## TiMoAs2 (space group Pmc21), -2% uniaxial strain along [001]
DFT-r2SCAN results
calculated band gap: 0.00 eV

## InAlP2 (space group P-4m2), +3% uniaxial strain along [001], other dimensions held
HSE06@PBE results
calculated band gap: 2.21 eV
observed: Al0.5In0.5P (alloy, F-43m): smallest direct gap 2.69 eV (film, 5 K)

## BiTiF6 (space group R-3), +1.5% uniaxial strain along [0001]
DFT-PBEsol results
calculated band gap: 0.00 eV

## MgFeCl6 (space group R-3), spins alternating (10-11) planes
DFT-r2SCAN results
calculated band gap: 0.00 eV

## Cs2CuIrCl6 (space group Fm-3m, cubic)
revTPSS results
calculated band gap: 0.53 eV

## In3Te2S2 (space group C2/m)
DFT-PBEsol results
calculated band gap: 0.00 eV

## Ta2TiNb12 (space group I4/m, tetragonal), -0.75% axial strain in the [001] direction
HSEsol results
calculated band gap: 0.00 eV

## MnCu14Sn (space group P4/mmm, tetragonal), lattice fixed to that of MnNi14Sn
DFT-HSE06 results
calculated band gap: 0.00 eV